{"formula": "hexagonal GdIr₃B₂", "sg": "P6/mmm, no. 191", "xc": "r²SCAN", "remark": "the magnetic order is undecided", "largest atomic moment [μB]": 7.18, "magnetisation [T]": 0.00, "size of the spin polarisation at Fermi level [%]": 0.00, "lead of parallel spins over the best other order [meV per magnetic atom]": -3}
{"formula": "Ag2PbGeS4", "sg": "Ama2", "case": "neutral S vacancy", "xc": "r²SCAN", "change of the net moment by a vacancy [μB]": 0.00}
{"formula": "HfTi7Si8O28", "sg": "C2", "xc": "r2SCAN+U", "density [g/cm³]": 3.98, "energy above competing phases [meV/atom]": 28}
{"formula": "tetragonal Zn₂GeSiP₄", "sg": "I-4, no. 82", "xc": "r²SCAN", "energy of formation [eV per atom]": -0.35}
{"formula": "TaMnIr2", "sg": "P4/mmm", "xc": "r²SCAN", "root-mean-square Fermi velocity [10⁵ m/s]": 4.36, "plasma frequency along a [eV]": 3.53, "plasma frequency along b [eV]": 3.53, "plasma frequency along c [eV]": 5.15}
{"formula": "cubic TbMgCo₄", "sg": "F-43m, no. 216", "xc": "r²SCAN", "mean energy of a set of vacancies [eV]": 1.50}
{"formula": "ZnInAlO4", "sg": "Imma", "xc": "r²SCAN", "density [g/cm³]": 5.82, "energy above competing phases [meV/atom]": 88, "cohesive energy [eV/atom]": 4.94}
{"formula": "chalcopyrite magnesium silicon phosphide", "measured": "density = 2.296 g/cm³ (chalcopyrite, X-ray)", "xc": "r²SCAN", "density [g/cm³]": 2.28, "energy above competing phases [meV/atom]": -76, "cohesive energy [eV/atom]": 3.82}
{"formula": "trirutile Ta₂VO₆", "measured": "volume = 11.05 Å³/atom (diffraction)", "xc": "r2SCAN+U+rVV10", "volume [Å³ per atom]": 11.5}
{"formula": "trigonal SrBi₂O₆", "sg": "P-31m, no. 162", "measured": "volume = 15.77 Å³/atom (diffraction)", "xc": "HSE06", "volume [Å³ per atom]": 15.9}
{"formula": "PdCd4", "sg": "Im-3m", "xc": "r²SCAN", "density [g/cm³]": 7.70, "energy above competing phases [meV/atom]": 54, "cohesive energy [eV/atom]": 1.86, "states at Fermi level [per eV per atom]": 0.23}
{"formula": "Co2VAl", "sg": "Fm-3m", "case": "(211) surface", "xc": "r²SCAN", "work function [eV]": 4.12}
{"formula": "Ge7WTe16", "sg": "I-4", "xc": "r2SCAN+rVV10", "density [g/cm³]": 5.66, "energy above competing phases [meV/atom]": 96, "cohesive energy [eV/atom]": 3.16}
{"formula": "cubic NbRh₇", "sg": "Fm-3m, no. 225", "xc": "r²SCAN", "energy of formation [eV per atom]": -0.26}
{"formula": "ZrCrGe2", "sg": "Pbam", "xc": "r²SCAN", "energy of formation [eV per atom]": -0.48}
{"formula": "Ti4CO", "sg": "Imma", "xc": "r²SCAN", "density [g/cm³]": 4.83, "energy above competing phases [meV/atom]": 79, "cohesive energy [eV/atom]": 6.17, "states at Fermi level [per eV per atom]": 0.59}
{"formula": "Mn4Rh2As3", "sg": "Amm2", "xc": "r²SCAN", "volume [Å³ per atom]": 15.2}
{"formula": "orthorhombic TiMoTc(151)", "sg": "Cmcm, no. 63", "xc": "r2SCAN+rVV10", "work function [eV]": 4.26}
{"formula": "tetragonal Fe₅Ni₄", "sg": "I4/mmm, no. 139", "xc": "r²SCAN", "density [g/cm³]": 8.45, "energy above competing phases [meV/atom]": 9, "cohesive energy [eV/atom]": 4.74, "states at Fermi level [per eV per atom]": 0.64}
{"formula": "monoclinic Al₂Si₂O₇", "sg": "C2/c, no. 15", "case": "Mgᵢ center", "xc": "the study of a defect (r2SCAN, against HSE06's band edges)", "defect's formation energy in mid-gap, under the growth that favours it [eV]": 1.65, "interstitial's formation energy in mid-gap, from its element [eV]": -0.11}
{"formula": "hexagonal LuInO₃", "sg": "P6₃cm, no. 185", "measured": "density = 8.3 g/cm³", "xc": "r²SCAN", "density [g/cm³]": 8.29, "energy above competing phases [meV/atom]": 33, "cohesive energy [eV/atom]": 5.87}
{"formula": "Heusler LiAg₂Sn(331)", "xc": "r²SCAN", "work function [eV]": 3.93}
{"formula": "LiVO3", "sg": "P21/c", "xc": "r2SCAN+rVV10", "volume [Å³ per atom]": 11.4}
{"formula": "ZnGeAsP", "sg": "I212121", "case": "start: r²SCAN", "xc": "G0W0@r2SCAN", "least direct gap by G0W0 from r2SCAN [eV]": 1.77, "excess of the least direct gap over the band gap by G0W0 from r2SCAN [eV]": 0.04}
{"formula": "LaTa7O19", "sg": "P-6c2", "case": "interstitial Zn", "xc": "the study of a defect (r2SCAN, against HSE06's band edges)", "defect's formation energy in mid-gap, under the growth that favours it [eV]": -0.99, "interstitial's formation energy in mid-gap, from its element [eV]": -0.99}
{"formula": "Zr2GaC", "sg": "P63/mmc", "case": "dilute Ir solute", "xc": "r²SCAN", "heat of solution of Ir [eV]": 0.08, "heat of solution of Ir at saturation [eV]": 1.43, "change of volume by one atom of Ir [Å³]": -5.3}
{"formula": "monoclinic Li₅ScO₄", "sg": "P2/m, no. 10", "xc": "r²SCAN", "net moment [μB per atom]": 0.00}
{"formula": "TiTaN2", "sg": "P4/mmm", "xc": "r²SCAN", "bulk modulus [GPa]": 328}
{"formula": "cubic Bi₁₂SnO₂₀", "sg": "I23, no. 197", "case": "Cr_Sn center", "xc": "the study of a defect (r2SCAN, against HSE06's band edges)", "defect's formation energy in mid-gap, under the growth that favours it [eV]": -1.25}
{"formula": "Ag8MnAs7Se16", "sg": "P-1", "xc": "r2SCANh", "net moment [μB per atom]": 0.16}
{"formula": "monoclinic Al₃₁Ge₁₆SbS₁₆", "sg": "P2, no. 3", "xc": "r2SCANh", "net moment [μB per atom]": 0.00}
{"formula": "Cs2PbO3", "sg": "Cmcm", "xc": "r²SCAN", "computed band gap [eV]": 2.05}